Computed values

Within DFT (PBE), Li$_\text{Fe}$ in bcc Fe (12.5% Li doping) (remark: doubtful: the average over energy may be far from the value at the Fermi level itself, and can even change the other way) is found to have a density of states within about 0.4 eV of the Fermi level of 0.837 states/eV per atom and a spin polarisation near the Fermi level of 6.83 %.
The (11-20) surface of LiNbS3 (R-3) (12.3 Å film) was studied in DFT-LDA, where its ionization energy equals 6.35 eV.
Within DFT (PBE), neutral V$_\text{Ge}$ in GeSi$_{2}$N$_{4}$ (P2$_{1}$/m) (28-atom supercell) (remark: doubtful) is found to have a largest spin moment on one atom of 0.615 μB.
Al$_{2}$BaSi$_{2}$ (Pnma) was studied in PET-OMAD-S (machine-learned potential), where its energy of formation equals -0.31 eV/atom.
Within DFT (PBE), a neutral Te-on-S antisite (site 2 of 3) in Ge6S3Se2Te (P3m1) (36-atom cell) is found to have a calculated widest gap near the Fermi level of 0.248 eV and a calculated gap between filled and empty levels of 0.248 eV.
Within DFT (PBE), neutral V$_\text{Ga}$ (site 1 of 2) in α′-Ga$_{2}$S$_{3}$ (Cc) (30-atom supercell) is found to have a mean outward shift of the defect site's first shell of neighbours of -0.249 Å and a largest shift of a host atom of 1.400 Å.
Within HSE06 hybrid DFT, the (11-20) surface of ZnSiCS (R3m) (9.9 Å film) is found to have a calculated band gap of 1.90 eV.
Within DFT (PBEsol), a (110) film of MnCoAl2 (about 8 Å thick, with In for the outermost Al) is found to have a mean distance to the nearest neighbour of 2.467 Å, a height between the outermost atoms of 7.063 Å and a distance from a replaced site to the nearest atom of the rest of the film of 2.541 Å.
Nb$_{3}$TiHf$_{2}$N$_{6}$ (P3m1) was studied in DFT (PBE), where its elastic constant C33 equals 580.7 GPa, its elastic constant C44 equals 116.2 GPa and its Poisson's ratio (Hill average) equals 0.265.
HgSnSeTe (R3m) was studied in PBEsol+D3, where its mean Fermi velocity equals 2.632 10⁵ m/s.
Neutral Si$_\text{i}$ in Ag$_{2}$SrSi$_{2}$ (I4/mmm) (pure-element reservoirs, 25-atom supercell) was studied in r2SCAN meta-GGA, where its defect formation energy equals 2.86 eV.
Within revPBE+D3(BJ), GaAl$_{2}$P$_{3}$ (Cmc2$_{1}$) is found to have a calculated band gap of 1.79 eV.
Ni$_{2}$YB$_{2}$C(100) (I4/mmm) (film 3.5 angstroms in thickness) was studied in DFT (PBE), where its density of states within about 0.2 eV of the Fermi level equals 0.578 states/eV per atom.
Within DFT (PBEsol), neutral V$_\text{N}$ (site 2 of 2) in HfTi$_{2}$CN$_{2}$ (Imm2) (30-atom supercell) is found to have a density of states within about 0.4 eV of the Fermi level of 0.342 states/eV per atom.
C substituting for N (site 5 of 6) in GaAl5N6 (P3m1) (16.7% C) was studied in DFT (PBE), where its lattice constant a equals 3.144 Å, its lattice constant c equals 15.59 Å, its mean distance from the doped site to its 4 nearest neighbours equals 2.013 Å and its change in volume per atom equals 2.849 %.
A neutral Bi-on-Sb antisite (site 2 of 3) in BiSb3Se2Te4 (P1) (30-atom cell, from the pure elements) was studied in PET-OMat-S+D3(BJ) (machine-learned potential), where its defect formation energy equals -0.25 eV.
NaLaHfZrO6 (Cm) was studied in SevenNet-0 (machine-learned potential), where its energy of formation equals -3.24 eV/atom.
AgP$_{2}$(001) (P2$_{1}$/c) (film 10.7 angstroms in thickness) was studied in MACE-MPA-0+D3(BJ) (machine-learned potential), where its surface energy equals 1.20 J/m2.
Within DFT (PBE), Mg$_\text{Al}$ (site 2 of 2) in Al$_{2}$GaInO$_{6}$ (R3) (on 1 of 8 sublattice sites) is found to have a substitution energy of 3.03 eV.
NiRuHf$_{2}$(110) (P4/mmm) (film 4.5 angstroms in thickness) was studied in DFT (PBEsol), where its work function equals 3.60 eV.
In the lab, MoS2 (P63/mmc) shows an electron affinity of 4 eV. An ultrathin sheet of rhombohedral MoS$_{2}$ (2-layer-thick film) was studied in revPBE (remark: doubtful), where its electron affinity equals 4.11 eV.
In experiments on Ag2Te (P21/c), the volume is 22.56 Å³/atom (297 K, diffraction). beta-Ag$_{2}$Te (P2$_{1}$/c) was studied in SevenNet-l3i5 (machine-learned potential), where its volume equals 23.5 Å³/atom.
Neutral S$_\text{Se}$ in a sheet of SnZrS$_{2}$Se$_{2}$ (pure-element reservoirs, 36-atom supercell) was studied in PET-OMat-S (machine-learned potential), where its defect formation energy equals -0.14 eV.
Within HSE06@PBE, an ultrathin sheet of PtHfSe$_{4}$ (C2/m) (1-layer) is found to have a calculated smallest direct gap of 1.465 eV.
Within DFT (PBE), ScBN$_{2}$ (P3m1) is found to have a highest zone-centre vibration of the computed cell of 1153 cm⁻¹.
Within DFT (PBE), a vanadium-on-titanium substitution in cubic TiSrO$_{3}$ (Pm-3m) (on 1 of 8 sublattice sites) (remark: doubtful) is found to have a substitution energy of 2.25 eV.
Within HSE06 hybrid DFT, Li$_{16}$SBr$_{11}$Cl$_{4}$ (P1) is found to have a calculated widest gap near the Fermi level of 4.093 eV, a calculated gap between filled and empty levels of 1.956 eV and a largest spin moment on one atom of 0.493 μB.
Within rev-vdW-DF2, MoWSe$_{2}$Te$_{2}$ (P-6m2) is found to have a bulk modulus of 46 GPa.
Within WC, Ag$_\text{Au}$ in AuMg$_{5}$ (R32) (on 1 of 4 sublattice sites) (remark: doubtful) is found to have a density of states within about 0.4 eV of the Fermi level of 0.343 states/eV per atom.
Within SevenNet-l3i5 (machine-learned potential), GaAlLu$_{6}$O$_{12}$ (R-3) is found to have a volume of 12.7 Å³/atom.
Within revPBE, neutral V$_\text{O}$ (next to 2 Al and 1 Co) in AlCoNa$_{2}$O$_{4}$ (C2/m) (pure-element reservoirs, 32-atom supercell) (remark: doubtful: it includes the strain energy of another functional's geometry) is found to have a defect formation energy of 4.90 eV.
The (001) surface of β-FeB (Pnma) (8.0 Å film) was studied in DFT-LDA, where its net moment equals 0.94 μB/atom.